With DFT-PBE, we obtain for N2NbZr [I41/amd] (biaxially strained by +3% in the (001) plane) a DOS(E_F) of 0.461 states/eV per atom. With HSE06@PBE, we obtain for AlAsGaSb [Pmm2] (biaxially strained by -1% in the (001) plane) a calculated bandgap of 0.6 eV. Calculations on high quartz (O2Si) (+2.4% biaxial (0001) strain at constant perpendicular cell length) with DFT-PBEsol yield a calculated bandgap of 5.4 eV. Measurements on unstrained O2Si (phase not stated) find a band gap of 9.0 eV (indirect). Calculations on MgO6Sn3Zn2 [P3m1] with HSE06@PBE yield a calculated bandgap of 2.0 eV. Calculations on CMo2N3Ru2 [P3m1] with DFT-r2SCAN yield an E_f of 0.2 eV per atom. With PET-OMAD-S (machine-learned potential), we obtain for AgGaMgPt [F-43m] a lowest q = 0 optical phonon frequency ν_opt (minus sign if imaginary) of 113.9 1/cm. Calculations on Ge4SSnTe4 [R3m] (biaxially strained by -1.5% in the (11-20) plane) with rev-vdW-DF2 yield an a-axis length of 4.152 Å, a lattice parameter c of 52.58 Å, a ρ of 5.972 g/cm^3, an average distance from each atom to its closest neighbor of 2.813 Å, a min. S–1NN distance of 2.729 Å and a first-shell S bond distance (max.) of 3.022 Å. Calculations on N5NbTi4 [C2/m] with GFN1-xTB (tight binding) yield a lowest q = 0 optical phonon frequency ν_opt (minus sign if imaginary) of 120.0 1/cm. With EAM (force field), we obtain for AlCuNi [Cm] (uniaxial [001] strain of +1.2%) (remark: doubtful: it relaxed to a cell whose proportions differ from the given one's by over 8%) a ΔE vs. the undeformed cell of 0.248 meV per atom and a σ_uniaxial (tensile > 0) of 0.469 GPa. With PET-MAD-S 1.6 (machine-learned potential), we obtain for Ge2TiZr [Amm2] (remark: without LO-TO splitting) an ω_max(Γ) of 266 1/cm. With PBE+D3(BJ), we obtain for Se4SnV [P-3m1] (uniaxial [11-20] strain of -1.5%) a mean ε_trans of 0.483 %. Calculations on Co [Fm-3m] with SevenNet-l3i5 (machine-learned potential) yield a longitudinal sound velocity v_l (polycrystalline) of 4.530 km s⁻¹, a transverse elastic wave velocity in the polycrystal of 2.654 km s⁻¹ and a Debye temperature (elastic) of 394.7 K. Measurements on it find a Debye temperature of 410 K (cubic). Measurements on Co (P63/mmc) find a longitudinal speed of sound of 5.88 km/s (293 K) and a transverse speed of sound of 3000 m/s. Calculations on ZrMoN2 [P3m1] (+3.38% shear strain between [0001] and [1-100]) with DFT-r2SCAN yield an average distance from each atom to its closest neighbor of 2.202 Å, a min. Mo–1NN distance of 2.175 Å and a first-shell Mo bond distance (max.) of 2.241 Å. With DFT-PBE, we obtain for CuIn3 [R-3m] an electronic DOS in a window of about ±0.2 eV centered on the Fermi energy of 0.371 states/eV per atom. With r2SCAN+rVV10, we obtain for HfSSe3Sn [P3m1] (remark: doubtful: it includes the strain energy of another functional's geometry) an E_f of -1.1 eV per atom. With DFT-PBEsol, we obtain for cubic HfO2 [Fm-3m] a calculated direct band gap of 3.747 eV. In the lab, HfO2 (phase not stated) shows a smallest direct gap of 5.9 eV. Calculations on Hf2ZrTiO8 [Pmm2] with DFT-PBE (remark: doubtful: it includes the strain energy of another functional's geometry) yield an E_f of -3.3 eV per atom. With PET-OMAD-S (machine-learned potential), we obtain for H4N2SeZn [P21] an arithmetic mean of the Voigt and Reuss shear moduli of 15.95 GPa, a Young's modulus (Voigt–Reuss–Hill average) of 40.22 GPa, a Poisson's ratio (Voigt–Reuss–Hill average) of 0.261, a longitudinal sound velocity v_l (polycrystalline) of 3.829 km s⁻¹, a transverse elastic wave velocity in the polycrystal of 2.179 km s⁻¹ and a Debye temperature (elastic) of 325.2 K. With rev-vdW-DF2, we obtain for PbSnSSe [Amm2] a volume per atom of 26 A^3/atom. With DFT-PBE, we obtain for O2Ti(B) (biaxially strained by +3% in the (001) plane) (remark: doubtful) a m_h* (harmonic average over directions) of 4.396 m0. When unstrained TiO2 (anatase, I41/amd) is measured, the hole mass is 0.8 m_e. Calculations on a sheet of Bi2Te2S (+3.6% uniaxial strain along a shortest lattice vector) with DFT-HSE06 yield a calculated bandgap of 1.3 eV. Calculations on CoCu8Ni3 [Pm-3m] (biaxially strained by -1.2% in the (110) plane) with SevenNet-l3i5 (machine-learned potential) yield a volume per atom of 14 A^3/atom. Calculations on CuZnO2 [P3m1] with SevenNet-0 (machine-learned potential) yield an arithmetic mean of the Voigt and Reuss shear moduli of 22.67 GPa, a Young's modulus (Voigt–Reuss–Hill average) of 64.09 GPa, a stiffness matrix element C11 of 160.8 GPa, a stiffness matrix element C12 of 123.4 GPa, a stiffness matrix element C13 of 96.69 GPa and a stiffness matrix element C33 of 157.9 GPa. With DFT-PBE, we obtain for Cd2Se3TeZn2 [Pmm2] an a-axis length of 4.268 Å, a lattice constant b of 8.589 Å, a lattice parameter c of 6.106 Å, a ρ of 5.343 g/cm^3, an average distance from each atom to its closest neighbor of 2.569 Å and a min. Te–1NN distance of 2.673 Å. With DFT (LDA), we obtain for CrGe3La [P63/mmc] a magnetic moment of 0.2 Bohr magnetons per atom. Experiment gives it a saturation moment per atom of 0.25 μB (hexagonal). Calculations on L12 NbRu3 [Pm-3m] with DFT-PBE yield a stiffness matrix element C44 of 168.0 GPa, a Poisson's ratio (Voigt–Reuss–Hill average) of 0.292, a longitudinal sound velocity v_l (polycrystalline) of 6.328 km s⁻¹, a transverse elastic wave velocity in the polycrystal of 3.427 km s⁻¹ and a Debye temperature (elastic) of 462.4 K. With rigid-ion Morse (force field), we obtain for O4SnTi [Pnc2] (uniaxial [010] strain of -0.8%) a ΔE vs. the undeformed cell of 0.508 meV per atom and a σ_uniaxial (tensile > 0) of -1.819 GPa. With PBE+D3(BJ), we obtain for O2SnZn [P4mm] (remark: doubtful) a m_h* (harmonic average over directions) of 1.185 m0. With DFT-PBE, we obtain for Al2Rh [P4/mmm] an electronic DOS in a window of about ±0.2 eV centered on the Fermi energy of 0.423 states/eV per atom and a mean carrier speed at the Fermi energy of 7.203 10⁵ m/s. With DFT-r2SCAN, we obtain for AlN4Sc3 [C2/m] (biaxially strained by -2.4% in the (001) plane) (remark: without LO-TO splitting) an ω_max(Γ) of 713 1/cm. Calculations on BaFe2TiO6 [R3] with rigid-ion Morse (force field) yield a volume per atom of 12 A^3/atom. Calculations on C5Cr6Fe11 [C2/m] with DFT-PBE yield an a-axis length of 10.35 Å, a lattice constant b of 7.374 Å, a lattice parameter c of 6.281 Å and a ∠(a, c) of the conventional cell of 119.4 °.